When HfZrNb₃CN₄ (Imm2) is calculated with PBE, the mean distance from Hf to its 6 nearest neighbours is 2.237 Å.
We ran PBE on In3AlAsP2Sb (Ima2) and found that its formation energy is -0.25 eV/atom.
When a 2D sheet of WSSe is calculated with PBE, the lattice constant a is 3.253 Å and the height between the outermost atoms is 3.250 Å.
When a neutral Al-on-P antisite defect (AlP) (site 3 of 3) in Ga₄Al₂P₃As₃ (P3m1) (36-atom cell) is calculated with r²SCAN (remark: doubtful: the moment doesn't fit the electron count, so bands are partly filled on this k-mesh), the net spin moment of the cell is 1.75 μB and the largest spin moment on one atom is 0.142 μB.
When neutral interstitial Ta (Taᵢ) in TaSiC₂ (P3m1) (36-atom cell, from the pure elements) is calculated with SevenNet-l3i5 (machine-learned potential), the formation energy is 3.59 eV.
We ran PBE on ordered Cs₀.₂₅Rb₀.₇₅Au (P4/mmm) and found that its elastic constant C13 is 6.54 GPa, its elastic constant C33 is 21.34 GPa, its elastic constant C44 is 6.79 GPa and its Poisson's ratio (Hill average) is 0.245.
When the InGaS₃(101̄0) surface (R32) (7.4 Å film) is calculated with PBE, the mean distance to the nearest neighbour is 2.390 Å, the distance between the film's outermost nuclei is 7.437 Å and the shortest distance between two atoms is 2.285 Å.
As measured, bulk CdS (wurtzite, P63mc) has a band gap of 2.42 eV (at Γ). We ran r²SCAN on the wurtzite cadmium sulfide(112̄0) surface (10.3 Å film) and found that its theoretical smallest direct gap is 2.170 eV.
Experiment gives Sb2Se3 (orthorhombic, Pbnm setting, Pnma) an ionisation energy of 5.13 eV ((100) face, XPS valence band edge and secondary electron cut-off). We ran TPSS on a 2D sheet of orthorhombic antimony selenide (1 layer) and found that its ionization potential is 5.25 eV.
We ran LDA on Ni at the Li position (NiLi) in RbLiO (P6₃/mmc) (1 in 8) and found that its substitution energy is 2.79 eV.
Experimentally, SiO2 (amorphous) has an electron affinity of 0.9 eV (298 K). We ran PBE+D3(BJ) on a (001) slab of stishovite (silica) (P4₂/mnm) (12.1 Å film) and found that its electron affinity is 4.29 eV.
We ran HSE06@PBE on the (100) surface of GaNbO4 (C2/m) (6.0 Å film) and found that its theoretical band gap is 5.66 eV.